## cubic PbRbI₃ in Pm-3m, at 2 GPa
LDA results
volume per atom: 42.3 A^3/atom

## Heusler InCu₂Sc in Fm-3m
GGA-PBE results
volume per atom: 16.6 A^3/atom
expt.: volume = 16.09 Å³/atom (diffraction)

## monoclinic ordered TiNiGe₀.₅Si₁.₅ in Pm, -1% uniaxial strain along [100]
GGA-PBE results
volume per atom: 14.1 A^3/atom

## monoclinic Ni₃PtGeSi₃ in Pm, +1% uniaxial strain along [100]
GGA-PBEsol results
volume per atom: 13.0 A^3/atom

## Hf2Zr2CN2 in R3m, -0.75% biaxial strain in the (0001) plane
GGA-PBEsol results
volume per atom: 13.4 A^3/atom

## monoclinic Si₆Ge₃CSn₂ in Cm, -1.5% biaxial strain in the (001) plane
PET-MAD-S 1.6 (machine-learned potential) results
volume per atom: 20.6 A^3/atom

## monoclinic Co₃LiO₆ in C2/m, -1% biaxial strain in the (001) plane
GGA-PBEsol results
volume per atom: 9.6 A^3/atom

## orthorhombic PbBeCTe in I2₁2₁2₁
r²SCAN results
volume per atom: 24.2 A^3/atom

## hexagonal MoNbN₂ in P-6, -1% uniaxial strain along [11-20]
GGA-PBEsol results
volume per atom: 10.9 A^3/atom

## cubic TiPbO₃ in Pm-3m
LDA results
volume per atom: 11.7 A^3/atom
expt.: TiPbO3 (P4mm): volume = 12.63 Å³/atom (diffraction)

## CuGaSSe in Pmm2
PET-OMAD-S (machine-learned potential) results
volume per atom: 19.8 A^3/atom

## trigonal ordered In₀.₅Ga₀.₅N in P3m1, +1.5% biaxial strain in the (10-10) plane
GGA-PBEsol results
volume per atom: 13.8 A^3/atom